Simulation summary

rhombohedral LaFeO3 (space group #167) by r2SCAN+U → atomic volume 12.2 Å^3/atom [expt.: LaFeO3 (Pnma): volume 12.10 Å³/atom (50 K, diffraction)]
Zr2ZnC (space group Cmcm) by r2SCAN → enthalpy of formation -0.69 eV per atom
monoclinic Sr2LuOsO6 (space group #14) by HSE06 → enthalpy of formation -2.57 eV per atom
triclinic Pb3Fe2F12 (space group #2) by r2SCAN+U → maximum local magnetic moment 4.07 Bohr magnetons, saturation magnetisation μ_0M_s 0.00 T, energy advantage of parallel spin alignment over the best alternative arrangement -42 meV per magnetic atom